Calculated properties

When sodium lutetium sulfide (space group R-3m, rhombohedral) is calculated with PBE+D3, the computed lowest direct bandgap is 3.331 eV. When MoTaS4 (space group P-6m2, hexagonal) (under biaxial strain of +2.4% in the (0001) plane) is calculated with RPBE, the near-Fermi-level density of states (DOS, window half-width ≈ 0.2 eV) is 0.397 states/eV per atom. We ran PBE0 on Sr2AlTaO6 (space group R-3) and found that its computed lowest direct bandgap is 5.935 eV. We ran PBEsol on fcc Fe (space group Fm-3m) (remark: not the ground state; doubtful) and found that its modulus of rigidity (Hill average) is 189.1 GPa, its E_VRH is 468.5 GPa, its c11 is 453.1 GPa, its c12 is 222.1 GPa, its c44 is 263.1 GPa and its ν (Hill average) is 0.239. In experiments on it, the Young's modulus is 120 GPa (austenite (fcc), 1185 K, dynamic technique), the C11 is 154 GPa (γ (fcc), single crystal, 1428 K, adiabatic, approximate), the C12 is 122 GPa (γ (fcc), single crystal, 1428 K, adiabatic, approximate) and the C44 is 77 GPa (γ (fcc), single crystal, 1428 K, adiabatic, approximate). In experiments on Fe (Im-3m), the Poisson's ratio is 0.28 (welded). In experiments on Fe (α, Im-3m), the shear modulus is 80 GPa (298 K). We ran PBE on Ni2Sr2Si3 (space group Cmcm, orthorhombic) and found that its formation enthalpy is -0.33 eV/atom. When Cr2BiYO6 (space group R3, rhombohedral) (at the lattice parameters of BiSbCr2O6) is calculated with r2SCAN, the maximum local spin moment is 2.910 μ_B. We ran PBE on Nb2TaHfN4 (space group Pmm2, orthorhombic) (under biaxial strain of -1% in the (001) plane) and found that its computed electronic band gap is 0.00 eV. We ran MACE-MPA-0 (machine-learned potential) on IrHfCaSrO6 (space group I-4, tetragonal) and found that its formation enthalpy is -2.65 eV/atom. When SnGeSb2TeSe4 (space group Cm) is calculated with PBE, the volume per atom is 29.5 Å3/atom. We ran MACE-MPA-0 (machine-learned potential) on VNb4N5 (space group I4/mmm, tetragonal) and found that its lowest optical phonon frequency at Γ (imaginary shown as negative) is -77.87 cm-1. We ran PBE+D3(BJ) on WMo3Te8 (space group Pm) (at 8 GPa) and found that its largest W–ligand distance in the first coordination shell is 2.815 angstrom and its volume change is -9.981 %. When GeSc2Se2Te2 (space group I-4m2) (+2% biaxial strain in the (001) plane, other dimensions held) is calculated with PBEsol, the electron effective mass is 0.47 m_e. We ran PBE on silicon carbide (space group P3m1, trigonal) and found that its volume per atom is 10.5 Å3/atom. In the lab, SiC (24-layer polytype, R3m) shows a volume of 10.37 Å³/atom (diffraction). We ran PBE+U on Cr2CdB2O7 (space group Pmn21, orthorhombic) and found that its a is 11.56 angstrom, its length of lattice vector b is 5.357 angstrom and its c-axis lattice parameter is 3.996 angstrom. When MoW (space group Cmmm, orthorhombic) (-3% biaxial strain parallel to (100), zero out-of-plane strain) is calculated with PBE, the near-Fermi-level density of states (DOS, window half-width ≈ 0.2 eV) is 0.518 states/eV per atom, the energy relative to the unstrained structure is 65.41 meV/atom and the ⟨σ_∥⟩ (tension positive) is -23.30 GPa. When CuAu-ordered InAlAs2 is calculated with PET-OMAD-S (machine-learned potential), the lowest optical phonon frequency at Γ (imaginary shown as negative) is 61.19 cm-1. We ran LDA on InScN2 (space group P4/mmm, tetragonal) and found that its computed electronic band gap is 0.62 eV. When InGaS3 (space group C2/m) (-2% biaxial strain in the (100) plane) is calculated with PBE0@PBE, the computed lowest direct bandgap is 2.577 eV. When unstrained InGaS3 (P61) is measured, the band gap is 2.73 eV (imaging spectroscopic ellipsometry). When In3PAs2 (space group P3m1) is calculated with PBEsol, the volume per atom is 27.1 Å3/atom. We ran PBE on Pt3IrAl4 (space group R3) (-1% uniaxial strain along [0001]) and found that its near-Fermi-level density of states (DOS, window half-width ≈ 0.2 eV) is 0.447 states/eV per atom, its energy relative to the unstrained structure is 0.859 meV/atom and its axial stress under uniaxial loading (tensile positive) is -1.847 GPa. We ran PBE on Al2NiTi (space group I4/mmm, tetragonal) (uniaxially strained by +4.5% along [001], zero transverse strain) and found that its mean nearest-neighbor separation is 2.682 angstrom, its minimum distance from Ti to its nearest neighbors is 2.682 angstrom and its largest Ti–ligand distance in the first coordination shell is 2.682 angstrom. When Ru2PbSrO6 (space group I-42m, tetragonal) (under biaxial strain of +1% in the (001) plane) is calculated with PBE, the perpendicular strain ε_⊥ along the (001) normal is -0.881 %. When aluminum fluoride (space group Pm-3m, cubic) is calculated with PBE, the lowest optical phonon frequency at Γ (imaginary shown as negative) is 216.6 cm-1, the mean clamped-ion dielectric constant is 1.901, the orientationally averaged refractive index in the long-wavelength limit is 1.379 and the signed birefringence (n_ε − n_ω) is 0.000. Experiment gives AlF3 (R-3c) a refractive index of 1.35 (at 500 nm). When ZrWN2 (space group P4/mmm) is calculated with PBEsol, the formation enthalpy is -0.95 eV/atom. We ran rev-vdW-DF2 on Pb5C3Ge2 (space group P3m1, trigonal) (under 4.5 GPa pressure) and found that its computed electronic band gap is 0.00 eV. We ran PBE on Au4BeSe6 (space group R-3m, rhombohedral) and found that its calculated density is 7.141 g/cm^3, its mean nearest-neighbor separation is 2.525 angstrom, its a is 7.759 angstrom, its c-axis lattice parameter is 17.00 angstrom and its mean bond length between the Se site and its 3 nearest neighbours is 2.505 angstrom. We ran MACE-MPA-0 (machine-learned potential) on TcW3 (space group Pm-3n, cubic) and found that its formation enthalpy is 0.07 eV/atom. We ran LDA on NbSTe (space group R3m) and found that its volume per atom is 22.0 Å3/atom. We ran bond-order (force field) on sphalerite-type cadmium selenide (under biaxial strain of +1% in the (001) plane) and found that its lowest optical phonon frequency at Γ (imaginary shown as negative) is 223.1 cm-1. When hexagonal Ge2Bi2Te5 (under biaxial strain of -1% in the (0001) plane) is calculated with rev-vdW-DF2, the volume per atom is 30.9 Å3/atom. We ran PBE on lanthanum yttrium oxide (space group P3m1, trigonal) (+2.4% axial strain in the [1-100] direction) and found that its average Poisson strain is -0.996 %. We ran CHGNet 0.3.0 (machine-learned potential) on wurtzite magnesium oxide (at the lattice parameters of ZnO) and found that its bulk modulus B is 89 GPa. As measured, unstrained MgO (rocksalt, Fm-3m) has a bulk modulus of 161.6 GPa (single crystal, ultrasonic resonance).